1. Pb2AcIBrF5 (space group C2), (13-1) surface: r2SCAN+rVV10 specific surface energy 0.51 J m-2
2. CdPtO₂(OH)₂ (space group C2/m): r2SCAN+rVV10 total magnetic moment per atom 0.00 μB per atom
3. Ta₆Nb₃Tl₃N₄ (space group P6₃/mcm): GGA-PBEsol mean atomic volume 15.4 Å³/atom
4. FeAlO₃ (space group R3̄): HSE06 mean atomic volume 9.3 Å³/atom; vs experiment: FeAlO3 (Pna21): volume = 9.82 Å³/atom (30 K, diffraction)